First-principles data

Pb2TiTaO6 (#123); GGA-PBEsol; ΔEf -2.31 eV per atom
ZnV2O4 (#141), +1% (001) biaxial strain; SOGGA; D(E) averaged from about 0.4 eV below to about 0.4 eV above EF 0.642 states/eV per atom; maximum site-projected spin moment 1.530 Bohr magnetons [experimental value: unstrained ZnV2O4 (I41/amd): ordered moment 0.65 μB (for V, 1.8 K, neutron powder diffraction)]